Simulation summary

Fe3GeTe2 in P6_3/mmc | HSE06+D3(BJ) | maximum local spin moment 3.132 Bohr magnetons; vs measured: ordered moment = 1.625 μB (for Fe, saturation moment per Fe at 0 K)